Crystal, Symmetry, System, measured, Method, Remark, Result
TaNb2Co3, P4/mmm, spins alternating (110) planes, -, PBEsol, -, D(E) averaged from about 0.4 eV below to about 0.4 eV above EF 1.151 states/eV per atom; maximum local spin moment 1.191 μB; total energy with respect to the ferromagnetically initialised solution -14.47 meV per Co atom
Cu6ZnBi, Pmm2, -1% biaxial strain in the (010) plane, -, r2SCAN, -, atomic volume 14 Å3/atom
β-tin-type InSb, I-4m2, -, InSb (F-43m): formation enthalpy -30.5 kJ/mol (298.15 K), SCAN, doubtful: it includes the strain energy of another functional's geometry, formation energy 0.0 eV atom⁻¹
TiGe2O6, C222, -, -, LDA, -, average electron effective mass 1.44 m₀
ZrSi2O6, C222, at 3 GPa, -, HSE06@PBE, -, calculated E_gap 6.8 eV
ScVZn2, P4/mmm, +2.4% shear strain between [100] and [001], -, LDA, -, magnetization M 0.3 μ_B/atom
NbW2, Fmmm, +2.4% biaxial strain in the (001) plane, -, PBE, -, maximum first-shell bond length around niobium 2.851 Å; lattice strain Δd/d0 of the (001) planes -2.252 %
Pb2SnTiO6, Fm-3m, -, -, r2SCAN, -, average electron effective mass 0.30 m₀
Ga2SeS, -, 2D form, -, PET-OMAD-S (machine-learned potential), without LO-TO splitting, highest optical phonon frequency at Γ 332 cm-1
Hf2ZrSe5Te, Cm, +3% biaxial strain in the (100) plane, -, PBE+D3(BJ), doubtful, D(E) averaged from about 0.2 eV below to about 0.2 eV above EF 0.065 states/eV per atom
Ru2Ge3, P-4c2, +0.75% biaxial strain in the (001) plane, "unstrained Ru2Ge3 (high-temperature, P-4c2): band gap 0.34 eV (thermal gap)", LDA, -, calculated Eg (direct) 0.273 eV
Sn2Si3C4Ge, P3m1, -, -, LAK, doubtful: it includes the strain energy of another functional's geometry, formation energy 0.2 eV atom⁻¹
Mg6LuSc, P-6m2, -, -, PBE, doubtful, minimum optical phonon frequency ω_min at the Γ point (imaginary modes negative) -298.1 cm-1
Mn3CoNi8, P4/mmm, +3.38% shear strain between [001] and [100], -, LDA, -, D(E) averaged from about 0.4 eV below to about 0.4 eV above EF 1.199 states/eV per atom; spin polarization near the Fermi level 30.58 %; maximum local spin moment 2.692 μB; energy difference ΔE with respect to the unstrained lattice 5.690 meV/atom; shear stress 5.321 GPa
HfZrTiN3, P3m1, "+1% biaxial strain in the (0001) plane, other dimensions held", -, WC, -, D(E) averaged from about 0.2 eV below to about 0.2 eV above EF 0.347 states/eV per atom
GeSiN2O, P21, -0.75% biaxial strain in the (100) plane, -, GW (G0W0 from PBEsol), -, calculated Eg (direct) 5.832 eV
CaSi2, P6/mmm, on the lattice of BaSi2, -, PBE, -, D(E) averaged from about 0.2 eV below to about 0.2 eV above EF 0.616 states/eV per atom; c11 4.92 GPa; c12 72.30 GPa; c13 7.46 GPa; c33 19.99 GPa; c44 4.60 GPa
Ta4NbV3C4, Pm, -, -, r2SCAN, -, formation energy -0.6 eV atom⁻¹
rutile GeO2, P4_2/mnm, -1.6% uniaxial strain along [100], "unstrained GeO2 (rutile, P42/mnm): band gap 4.68 eV (10 K, optical absorption)", PBE, -, calculated Eg (direct) 1.306 eV
InAl3O6, Cm, +0.8% biaxial strain in the (001) plane, -, PBEsol, -, calculated E_gap 3.2 eV
BAl3N4, Cm, -, -, SCAN, -, average electron effective mass 0.49 m₀
PbCd2Se3, Imm2, -, -, HSE06, -, calculated Eg (direct) 2.413 eV
SrCaMg4, P6_3mc, -, -, PET-OMat-S (machine-learned potential), -, atomic volume 30 Å3/atom
TiTaNbRu3, Pmm2, -0.75% biaxial strain in the (001) plane, -, PBEsol, -, atomic volume 15 Å3/atom